Within LAK, NaLaO2 (R-3m) is found to have a volume of 16.3 Å3/atom. Within DFT-PBEsol, beta-PbO2 (P42/mnm) is found to have a volume of 14.1 Å3/atom. As measured, PbO2 (P42/mnm) has a volume of 13.88 Å³/atom (diffraction). cubic niobium vanadium iron antimonide Nb3VFe4Sb4 (No. 215) was studied in PET-OMAD-S (machine-learned potential), where its volume equals 16.7 Å3/atom. Within DFT-r2SCAN, tetragonal barium peroxide (-1.2% biaxial strain in the (001) plane) is found to have a volume of 16.3 Å3/atom. When unstrained BaO2 (I4/mmm) is measured, the volume is 16.52 Å³/atom (diffraction). Within MACE-MPA-0 (machine-learned potential), cubic lanthanum scandium nitride La3ScN (No. 221) is found to have a volume of 27.6 Å3/atom. Within PET-OMAD-S (machine-learned potential), cubic intermetallic YAu2Sn (No. 225) is found to have a volume of 20.8 Å3/atom. Within PET-OMat-S (machine-learned potential), trigonal B2NP (No. 156) (at 1.5 GPa) is found to have a volume of 8.7 Å3/atom. Within DFT-PBE, rhombohedral sodium yttrium selenide NaYSe2 (No. 166) (-1.6% biaxial strain in the (0001) plane) is found to have a volume of 25.7 Å3/atom. rock-salt calcium sulfide was studied in PET-OMAD-S (machine-learned potential), where its volume equals 22.3 Å3/atom. In the lab, it shows a volume of 23.03 Å³/atom (diffraction). ScAl2N3 (P3m1) was studied in PET-OMAD-S (machine-learned potential), where its volume equals 11.7 Å3/atom. Within MACE-MPA-0 (machine-learned potential), NaCl-type scandium antimonide is found to have a volume of 25.6 Å3/atom. Experiment gives it a volume of 25.14 Å³/atom (diffraction). trigonal cesium gold sulfide CsAu3S2 (No. 164) was studied in SCAN, where its volume equals 29.3 Å3/atom. When it is measured, the volume is 28.11 Å³/atom (diffraction).